Simulation summary

Calculations on Li2BeSiO4 in Pc with CHGNet 0.3.0+D3(BJ) (machine-learned potential) yield a volume per atom of 8.8 Å^3/atom. Experimentally, it has a volume of 8.88 Å³/atom (diffraction). Calculations on TiAlPbLaO6 in F-43m, no. 216 with r2SCAN yield an E_form of -3.11 eV atom⁻¹. With PW91, we obtain for Y3AlO6 in Cm (remark: doubtful: it includes the strain energy of another functional's geometry) an E_form of -3.38 eV atom⁻¹. Calculations on FeB-type TiSi in Pnma with r2SCAN yield an electronic DOS in a window of about ±0.2 eV centered on the Fermi energy of 0.271 states/eV per atom. Calculations on AlIn in Fd-3m with PET-OMAD-S (machine-learned potential) yield a volume per atom of 21.3 Å^3/atom. Calculations on Al6As5Sb in Cm, no. 8 with PBEsol yield an average nearest-neighbor distance at the 4-coordinate Al site of 2.496 Å. Calculations on FeB in Pnma, no. 62 with PBEsol yield a lattice parameter a of 5.318 Å, a b-axis lattice constant of 2.939 Å, a cell parameter along the c axis of 3.958 Å, a mass density of 7.156 g/cc, an average distance from each atom to its closest neighbor of 1.955 Å and a shortest Fe–neighbor distance in the first coordination shell of 2.117 Å. When it is measured, a = 5.51, b = 2.95, c = 4.06 Å (powder, room-temperature XRD, on the paper's own axes) and the density is 6.75 g/cm³. Calculations on TiHfPb2O6 in P4/mmm, no. 123 (under 9 GPa pressure) with HSE06 yield a calculated direct band gap of 2.796 eV.